First-principles data

We ran r2SCAN+rVV10 on Al3InGa2P2Sb4 [C2] (remark: doubtful: it includes the strain energy of another functional's geometry) and found that its In2GaPSb2–Al2GaPSb2 mixing energy (I-4m2 endmembers as reference) is -0.014 meV atom⁻¹. We ran PBEsol on Al2CTe [R3m] and found that its unit-cell parameter a is 3.625 Å and its lattice parameter c is 20.01 Å. We ran PBEsol on the (11-20) surface of θ-TaN [P-6m2] (8.8 Å film) and found that its E_surf is 3.5 J/m². When cubic InP [F-43m] is calculated with r²SCAN, the calculated bandgap is 1.0 eV. As measured, it has a band gap of 1.34 eV (zincblende, 298 K, direct). We ran MS2 on K2NaCoF6 [F-43m] (remark: doubtful) and found that its density of states N(E) averaged over approximately EF ± 0.4 eV is 0.394 states/eV per atom and its spin polarization P close to the Fermi level is -95.09 %. We ran LDA on a phosphorus-on-carbon substitution (next to 4 Si) in WSiC2 [P3m1] (1/16 substitution) and found that its density of states N(E) averaged over approximately EF ± 0.4 eV is 0.322 states/eV per atom. When Sc2InN3(10-10) [P-3m1] (film 5.6 angstroms in thickness) is calculated with r²SCAN, the E_surf is 2.9 J/m². We ran LDA on a gold-on-platinum substitution in fluorite-type PtGa2 (1/8 substitution) (remark: doubtful: it includes the strain energy of another functional's geometry) and found that its substitution energy is 0.9 eV. We ran r²SCAN on a neutral O interstitial in WB [C2/c] (32-atom cell) and found that its max. displacement of host atoms is 0.179 Å. When Na3Ag2Cl5 [Immm] is calculated with r²SCAN, the cell volume per atom is 22 Å3/atom. When A15 Nb3Ir is calculated with PBEsol, the polycrystalline Poisson's ratio ν (Hill average) is 0.304, the vL (polycrystal) is 5.723 km/s, the transverse wave speed cT in a polycrystalline solid is 3.039 km/s and the ΘD (elastic) is 395.7 K. When it is measured, the Debye temperature is 377 K (A15). When an atomically thin sheet of 4H-CdI2 [P6_3mc] (3 monolayers) is calculated with LDA, the calculated bandgap is 2.1 eV. In the lab, bulk CdI2 (P63mc) shows a band gap of 3.47 eV (an indirect gap, at an unstated temperature, from the absorption edge). When SrPb2BaHF7 [Amm2] is calculated with LAK (remark: doubtful: it includes the strain energy of another functional's geometry), the heat of formation is -3.1 eV atom⁻¹. We ran r²SCAN on a neutral vacancy on the hafnium sublattice in rock salt HfN [Fm-3m] (32-atom supercell, N-rich conditions) (remark: doubtful: it includes the strain energy of another functional's geometry) and found that its formation energy E_f is -2.4 eV. We ran r²SCAN on a neutral germanium-on-silicon antisite (site 6 of 6) in ordered Si0.5Ge0.5 [P1] (cell size N_atoms = 48) and found that its average outward breathing displacement of the defect's nearest neighbours is 0.039 Å and its max. displacement of host atoms is 0.041 Å. We ran PBE on neutral hydrogen at an interstitial site in Zn6S5Se [Cm] (cell size N_atoms = 24) and found that its max. displacement of host atoms is 0.488 Å. We ran PBE+D3(BJ) on TiSnSSe3 [Pm] and found that its density of states N(E) averaged over approximately EF ± 0.4 eV is 0.305 states/eV per atom. We ran PET-MAD-S 1.6 (machine-learned potential) on the (100) surface of RuPdGeSi [P21] (4.8 Å film) (remark: doubtful: the cells may differ in a second way, such as a distortion that only some of them made, so their differences needn't come from the stated change) and found that its E_surf is 1.4 J/m². We ran HSE06@PBE on MgZnHF3(110) [Cmcm] (film 13.5 angstroms in thickness) and found that its calculated bandgap is 7.1 eV. When B2 RuAl is calculated with AM05, the cell volume per atom is 13 Å3/atom. As measured, RuAl (Pm-3m) has a volume of 13.39 Å³/atom (diffraction). When a sulfur-on-selenium substitution in 2H-WSe2 (1/16 substitution) is calculated with LDA (remark: doubtful: it includes the strain energy of another functional's geometry), the substitution energy is -0.6 eV. We ran HSEsol on KSnAs(10-10) [P6_3mc] (film 3.6 angstroms in thickness) and found that its electron affinity (EA) is 3.5 eV. We ran PBE on ordered GaP0.2As0.4Sb0.4 [Imm2] and found that its unit-cell parameter a is 4.168 Å, its lattice parameter b is 20.88 Å and its lattice parameter c is 5.854 Å. When a gallium-on-tin substitution (next to 1 C) in Sn2CGe [Cm] (1/18 substitution) is calculated with PBE, the density of states N(E) averaged over approximately EF ± 0.4 eV is 0.121 states/eV per atom.